{"formula": "SnAu3", "sg": "P-6m2", "case": "at 10 GPa", "xc": "AM05", "D(E) averaged from about 0.2 eV below to about 0.2 eV above E_F [states/eV per atom]": 0.305, "mean carrier speed at the Fermi energy [10⁵ m/s]": 11.38}
{"formula": "silver copper selenide", "sg": "Cmcm", "observed": "AgCuSe (orthorhombic): density = 7.885 g/cm³ (293 K, X-ray diffraction)", "xc": "PBEsol", "unit cell dimension a [Å]": 4.044, "unit-cell edge length b [Å]": 7.264, "c-axis lattice parameter [Å]": 7.859, "volumetric mass density [g/cm³]": 7.205, "mean nearest-neighbour distance [Å]": 2.427, "minimum first-shell coordination distance d_min of Cu [Å]": 2.373}
{"formula": "PbHfSr2O6", "sg": "Fm-3m", "case": "at 1.5 GPa", "xc": "mBJ", "remark": "doubtful", "reciprocal of the direction-averaged inverse hole effective mass [mₑ]": 0.719}
{"formula": "Al6Co2RhRu3", "sg": "Cm", "case": "-3.6% (001) biaxial strain", "xc": "PET-OMat-S (machine-learned potential)", "mean atomic volume [Å3/atom]": 12.3}
{"formula": "hexagonal mercury oxide", "observed": "HgO (Pnma): band gap = 2.2 eV (at an unstated temperature)", "xc": "HSE06@PBE", "theoretical band-gap energy [eV]": 2.19}
{"formula": "Ni7Co2Fe3", "sg": "P-4m2", "case": "+1.2% (001) biaxial strain", "xc": "PBEsol", "D(E) averaged from about 0.4 eV below to about 0.4 eV above E_F [states/eV per atom]": 0.809, "spin polarization near the Fermi level [%]": -51.35, "largest single-site spin moment (m_max) [μ_B]": 2.770, "strain energy [meV/atom]": 2.358, "mean in-plane stress σ_∥ (positive = tensile) [GPa]": 3.082}
{"formula": "Sr2TiRuO6", "sg": "I4/m", "xc": "r²SCAN", "mean atomic volume [Å3/atom]": 12.1}
{"formula": "scheelite strontium tungsten oxide", "case": "at 10 GPa", "xc": "rev-vdW-DF2", "mean atomic volume [Å3/atom]": 13.3}